| formula | space group | case | theory | remark | V/N [A^3/atom] | measured |
|---|---|---|---|---|---|---|
| ordered Ga$_{0.25}$Al$_{0.75}$Sb | I$\bar{4}$2m | - | DFT-LDA | - | 28.6 | - |
| ScSn$_2$ | Fd$\bar{3}$m | - | PET-MAD-S 1.6 (machine-learned potential) | - | 25.3 | - |
| InBi | F$\bar{4}$3m | - | vdW-DF2 | - | 45.0 | InBi (P4/nmm): volume 29.88 Å³/atom (diffraction) |
| KNbCl$_6$ | F$\bar{4}$3m | (001) plane strained biaxially by +2.4% | DFT-LDA | - | 27.1 | - |
| SnGeSi4 | P-1 | - | GFN1-xTB (tight binding) | - | 23.7 | - |
| bcc W | - | (001) plane strained biaxially by -3% | rVV10 | - | 15.8 | unstrained W (Im-3m): volume 15.85 Å³/atom (diffraction) |
| CoPtCu4 | R-3m | - | MACE-MPA-0 (machine-learned potential) | - | 15.5 | - |
| Gd$_3$Ni$_{13}$C$_2$ | P6/mmm | - | PBE+U | - | 12.9 | - |
| ordered Mg$_{0.5}$Zn$_{0.5}$Al$_2$O$_4$ | F$\bar{4}$3m | - | DFT (PBE) | - | 9.7 | - |
| SnV$_3$Ge$_4$ | P$\bar{4}$3m | - | r2SCAN meta-GGA | - | 24.2 | - |
| ordered Sc$_{0.6}$Al$_{0.4}$N | R$\bar{3}$m | (0001) plane strained biaxially by -3% | DFT (PBE) | - | 9.8 | - |
| tetragonal ZrO$_2$ | - | (001) plane strained biaxially by -1.6% | rigid-ion Morse (force field) | doubtful | 10.7 | unstrained ZrO2 (P42/nmc): volume 11.13 Å³/atom (diffraction) |